Compound & System & Functional & Work function Φ [eV] & experiment \\
\hline
hexagonal tantalum disilicide(11-20) slab & film thickness 5.6 Å & DFT (LDA) & 4.2 & TaSi2 (P6422): work function 4.75 eV \\